Computed values

compound & space group & system & measured & method & remark & volume [Å³ per atom] \\
\hline
CsNaLiTaS4 & I-4 & - & - & hybrid DFT (HSE06) & - & 28.1 \\
rock-salt ZrC & Fm-3m & +2% uniaxial strain along [111] & unstrained ZrC (Fm-3m): volume = 12.98 Å³/atom (298 K, diffraction) & SG4 & - & 12.8 \\
Ba₂Br₅ & Ibam & -2.25% biaxial strain in the (001) plane & - & hybrid DFT (HSE06) & - & 32.1 \\
WMoS4 & P-6m2 & +4.5% biaxial strain in the (0001) plane & - & rev-vdW-DF2 & - & 19.3 \\
CuIn₂AsSe₂ & I4̄m2 & - & - & DFT (r2SCAN) & - & 25.9 \\
Ag₂Al & Cmmm & - & - & SCAN+rVV10 & doubtful: it relaxed to a cell whose proportions differ from the given one's by over 8% & 16.0 \\
BaLa₂SnO₆ & R3 & - & - & r2SCAN+rVV10 & - & 16.7 \\
In2Si2O7 & C2/m & -1% uniaxial strain along [001] & unstrained In2Si2O7 (C2/m): volume = 11.89 Å³/atom (300 K, diffraction) & DFT (PBEsol) & - & 12.0 \\
RuIr₃ & Pmmm & - & - & DFT (r2SCAN) & - & 14.1 \\
Al₃Pb & Pm3̄m & - & - & EAM (force field) & - & 21.5 \\
HfTaN & P3m1 & - & - & DFT (PBEsol) & - & 14.1 \\
body-centered tetragonal In & - & +0.8% uniaxial strain along [110] & unstrained In (I4/mmm): volume = 26.14 Å³/atom (diffraction) & DFT (PBEsol) & - & 25.6 \\
TiSi₃C₄ & P3m1 & - & - & MS-B86bl & - & 11.2 \\
B₆PAs₃Sb₂ & P3m1 & - & - & DFT (PBEsol) & - & 14.6 \\
15R-ZnS & - & +3.6% uniaxial strain along [11-20] & unstrained ZnS (15-layer polytype, R3m): volume = 19.85 Å³/atom (diffraction) & DFT (r2SCAN) & - & 19.9 \\
InNiSn & F4̄3m & - & - & HSEsol & - & 18.8 \\
ordered Cd₀.₅Hg₀.₅Te & I4̄2d & - & - & PET-OMAD-S (machine-learned potential) & - & 34.4 \\
LaCo₂SiGe & I4mm & - & - & hybrid DFT (HSE06) & - & 16.2 \\
NbZnPt₂ & P4/mmm & - & - & r2SCAN+rVV10 & - & 15.3 \\
Mg₄Cu₃In & P4/mmm & - & - & hybrid DFT (HSE06) & - & 17.4 \\
Cs₄PdPtH₄ & Cmmm & - & - & optB88-vdW & - & 26.6 \\
ordered SnTe₀.₅S₁.₅ & R3̄m & - & - & optPBE-vdW & - & 27.1 \\
SiC & Imm2 & - & SiC (R3m): volume = 10.34 Å³/atom (diffraction) & DFT (PBEsol) & - & 10.8 \\
BSiGeP & Cc & - & - & DFT (r2SCAN) & - & 16.0 \\
NbCo₂Zn & Fm3̄m & +1.2% biaxial strain in the (001) plane & - & DFT (LDA) & doubtful & 12.1 \\
Ni₂Ga₂Sn & P3̄m1 & -3% biaxial strain in the (0001) plane & - & DFT (LDA) & - & 14.1 \\
Zn3Si5 & R-3m & - & - & DFT (r2SCAN) & - & 15.9 \\
MgSc₂Pd₃ & P4/mmm & at 10 GPa & - & MS-PBEl & - & 16.1 \\
zircon-type HfSiO₄ & - & +1.5% uniaxial strain along [001] & unstrained HfSiO4 (I41/amd): volume = 10.73 Å³/atom (diffraction) & r2SCAN+rVV10 & - & 10.8 \\
Nb₅Mo₃ & P4/mmm & at 4.5 GPa & - & hybrid DFT (HSE06) & - & 16.5 \\
RbO₃Br & R3m & - & - & MACE-MPA-0 (machine-learned potential) & doubtful: it relaxed to a cell whose proportions differ from the given one's by over 8% & 20.5 \\
AlB₂ & P6/mmm & -0.5% uniaxial strain along [0001] & - & MACE-MPA-0 (machine-learned potential) & - & 8.4 \\